How well do first-principles methods describe Yb2V2O7 (Fd-3m)?

Net moment
- calculated, DFT (r2SCAN): 0 μB/atom
- calculated, r2SCAN+U: 0 μB/atom
- expt.: 0.482 μB/atom (give or take 0.1, at 4.2 K, by bulk magnetic measurements)